Simulation summary

| crystal | space group | system | method | cell volume per atom [Å^3/atom] | measured |
|---|---|---|---|---|---|
| orthorhombic AlBN2 | Pmm2, orthorhombic | at a pressure of 1 GPa | rev-vdW-DF2 | 11.4 | - |
| orthorhombic GeSi2O6 | C222, orthorhombic | under uniaxial strain of +0.5% in the [100] direction | r²SCAN | 14.5 | - |
| rhombohedral Ni4GeSi3 | R3, rhombohedral | -2.4% (0001) biaxial strain | PET-OMat-S (machine-learned potential) | 11.7 | - |
| orthorhombic Au2Cs2Br3Cl3 | Fmm2, orthorhombic | - | GGA-PBEsol | 31.2 | - |
| tetragonal BAl2N2As | I-4m2, tetragonal | - | PET-OMAD-S (machine-learned potential) | 11.7 | - |
| antifluorite Li2S | Fm-3m | - | revPBE+D3(BJ) | 13.9 | volume = 15.62 Å³/atom (diffraction) |
| trigonal Cd3SSe2 | P-3m1, trigonal | - | GGA-PBEsol | 21.5 | - |
| TiSiC2 | R3m | - | GGA-PBEsol | 11.6 | - |